Computed values

HgZn₂SeTe₂ (space group P3m1), under an applied pressure of 4 GPa by CHGNet 0.3.0 (machine-learned potential) (remark: doubtful: it relaxed to a cell whose proportions differ from the given one's by over 8%; without LO-TO splitting) => ω_max(Γ) 198 cm⁻¹
IrAg (space group Cmmm) by DFT-r2SCAN => D(E) averaged from about 0.2 eV below to about 0.2 eV above EF 1.052 states/eV per atom, Fermi velocity averaged over the Fermi surface 3.819 10⁵ m/s
chalcopyrite CuGaSe₂ (space group I4̄2d) by RPBE => cell volume per atom 25 Å^3/atom; vs observed: volume 21.76 Å³/atom (293 K, diffraction)
ordered MoS₀.₅SeTe₀.₅ (space group P3m1), biaxially strained by -0.8% in the (0001) plane by PBE+D3(BJ) => strain-induced change in total energy 1.920 meV per atom, ⟨σ∥⟩ (tension positive) -1.800 GPa
ScCrB₄ (space group Pbam) by DFT-PBE => a 5.811 Å, unit-cell parameter b 11.21 Å, c 3.301 Å
Li₂VCrO₄ (space group C2/m) by DFT-PBE => cell volume per atom 9 Å^3/atom
MoSiC₂ (space group P6₃mc), biaxially strained by -1% in the (0001) plane by SevenNet-l3i5 (machine-learned potential) => strain-induced change in total energy 3.209 meV per atom, ⟨σ∥⟩ (tension positive) -4.511 GPa
ordered Sn₀.₁₂₅Si₀.₈₇₅ (space group P4̄m2), at the lattice parameters of GeSi₇ by DFT-r2SCAN => bulk modulus K 113 GPa
LiHgC12 (space group P6/mmm) by GFN1-xTB (tight binding) => C33 27.08 GPa, C44 1.15 GPa, polycrystalline Poisson's ratio ν (Hill average) 0.253
CdVBiO₆ (space group P1̄), at the lattice parameters of CdTaVO₆ by PBEsol0 => calculated minimum direct energy gap 2.907 eV
K₂CuFeBr₆ (space group P4/mmm) by DFT-PBE => cell volume per atom 29 Å^3/atom
In₅Cl₉ (space group R3̄c), biaxially strained by +2.4% in the (0001) plane by DFT-HSE06 => calculated minimum direct energy gap 3.739 eV
Mo3Cr3Sn2 (space group R32) by DFT-PBEsol => D(E) averaged from about 0.2 eV below to about 0.2 eV above EF 0.818 states/eV per atom
ZrCoGe2Si2 (space group R3m), on the lattice of TiCoGe2Si2 by WC => D(E) averaged from about 0.2 eV below to about 0.2 eV above EF 0.279 states/eV per atom
InScO₃ (space group P6₃/mmc), at the lattice parameters of InGaO₃ by DFT-PBE => ⟨dNN⟩ 2.036 Å, average nearest-neighbor distance at the 5-coordinate Sc site 1.987 Å
Cs₃Mn₂VO₈ (space group P3̄m1) by DFT-r2SCAN => maximum spin magnetic moment on a single atom 1.910 μ_B